First-principles data

Task: estimate the PBEsol result for the AlB3N2P2(0 1 0) surface (space group Cm) (4.6 Å thick).
Answer: ionization energy 5.34 eV

Task: estimate the HSE06@PBE result for the ordered Si0.5Ge0.5(0001) surface (space group P6_3/mmc) (hydrogen-terminated film, 6.4 Å thick).
Answer: ionization energy 5.11 eV

Task: estimate the MS2 result for the ordered Zr0.5Hf0.5O2(0 1 0) surface (space group P2_1/m) (6.9 Å thick).
Answer: ionization energy 6.98 eV

Q: What does PBE give for a (1 1 0)-oriented surface of NaFeF3 (sodium iron trifluoride) (space group Cmcm) (9.0 Å thick)?
A: The ionization energy is 4.10 eV.

Task: estimate the r2SCAN result for the B3 aluminum monophosphide(1 1 0) surface (3.9 Å thick).
Answer: ionization energy 6.30 eV

Q: What does PBEsol give for the TiSiC2(11-20) surface (space group P3m1) (6.5 Å thick)?
A: The ionization energy is 4.32 eV.

Q: What does rev-vdW-DF2 give for an atomically thin sheet of ordered SnS0.5Se0.5 (space group Pmc2_1) (layer count 2) (remark: doubtful)?
A: The ionization energy is 4.64 eV.

Q: What does HSE06@PBE give for the (11-20) surface of AlH3 (space group R-3c) (4.5 Å film)?
A: The ionization energy is 7.09 eV.

Q: What does PBEsol+U give for the (100) surface of HfTiO4 (space group I-4m2) (3.9 Å film)?
A: The ionization energy is 7.29 eV.

Task: estimate the PBE result for an atomically thin sheet of W3S5Se (space group Cm) (layer count 2) (remark: doubtful).
Answer: ionization energy 4.88 eV

Task: estimate the PBE+D3(BJ) result for a (1 1 0)-oriented surface of InP (indium monophosphide) (8.4 Å thick).
Answer: ionization energy 5.26 eV
In the lab, it shows an ionisation energy of 5.69 eV ((110) face, photothreshold).

Q: What does PBE give for the Ge2Si(1 0 0) surface (space group Pmn2_1) (hydrogen-terminated film, 4.0 Å thick)?
A: The ionization energy is 5.01 eV.

Q: What does HSE03 give for the ordered Al0.5Ga0.5N(10-10) surface (space group R-3m) (5.1 Å thick)?
A: The ionization energy is 4.15 eV.

Q: What does PBEsol give for the (110) surface of zinc-blende ZnS (space group F-43m) (13.3 Å film)?
A: The ionization energy is 6.02 eV.
When it is measured, the ionisation energy is 7.5 eV ((110) face, photoemission).

Task: estimate the PBE+D3(BJ) result for an atomically thin sheet of 3R-moly disulfide (space group R3m) (layer count 4) (remark: doubtful).
Answer: ionization energy 5.06 eV
Experimentally, MoS2 (2H monolayer, P63/mmc) has an ionisation energy of 6.02 eV (monolayer, UPS).

Task: estimate the HSE06@PBE result for a thin film exposing the (11-20) face of AlBN2 (roughly 9 Å in thickness, a {110} face of the cubic parent, outermost nitrogen substituted with arsenic).
Answer: ionization energy 5.91 eV

Q: What does r2SCAN give for the tetragonal lanthanum orthovanadate(1 1 0) surface (10.5 Å thick)?
A: The ionization energy is 7.42 eV.

Q: What does PBE+D3(BJ) give for an atomically thin sheet of NaBiAsBr (space group R3m) (1L nanosheet) (remark: doubtful)?
A: The ionization energy is 4.14 eV.

Task: estimate the HSE06@PBE result for an atomically thin sheet of SnSSe (space group P2_1/m) (1L nanosheet).
Answer: ionization energy 6.61 eV

Q: What does PBEsol give for the (010) surface of Sc2InAlN4 (space group C2/m) (7.9 Å film)?
A: The ionization energy is 3.90 eV.

Task: estimate the PBEsol result for the GaAl2As2P(11-20) surface (space group P3m1) (4.0 Å thick).
Answer: ionization energy 5.62 eV

Q: What does PBE give for the ordered Zr0.5Ti0.5O2(1 0 0) surface (space group I-4m2) (5.9 Å thick)?
A: The ionization energy is 6.63 eV.

Q: What does HSEsol give for an atomically thin sheet of SnPtSe4?
A: The ionization energy is 6.08 eV.

Q: What does PBE give for the ScAl2P3(11-20) surface (space group P-6m2) (3.6 Å thick)?
A: The ionization energy is 5.11 eV.

Task: estimate the MS2 result for an atomically thin sheet of PbCdI4 (space group P2/m) (1L nanosheet).
Answer: ionization energy 6.28 eV

Q: What does PW91 give for the wolframite-type indium orthoniobate(0 0 1) surface (5.2 Å thick)?
A: The ionization energy is 6.99 eV.

Task: estimate the LAK result for a (10-10)-oriented surface of AlN (aluminium nitride) (10.8 Å thick).
Answer: ionization energy 5.88 eV
In experiments on AlN (P63mc), the ionisation energy is 9.5 eV (air-exposed epitaxial film, unchanged after sputter and anneal, synchrotron ARUPS).

Task: estimate the revPBE+D3 result for an atomically thin sheet of GeSSe (remark: doubtful).
Answer: ionization energy 5.89 eV

Q: What does PBE+D3(BJ) give for an atomically thin sheet of 2H beta-gallium monoselenide (layer count 2)?
A: The ionization energy is 5.47 eV.
Experimentally, GaSe (P-6m2) has an ionisation energy of 5.4 eV (ultraviolet photoemission in ultrahigh vacuum).

Q: What does PBE give for the (110) surface of CaV2O6 (space group C2/m) (13.7 Å film)?
A: The ionization energy is 7.34 eV.

Q: What does PBEsol give for the In2AlAs2Sb(11-20) surface (space group P3m1) (6.5 Å thick)?
A: The ionization energy is 4.98 eV.

Task: estimate the RPBE result for the CaMg2Sb2(0001) surface (space group P-3m1) (7.6 Å thick).
Answer: ionization energy 4.01 eV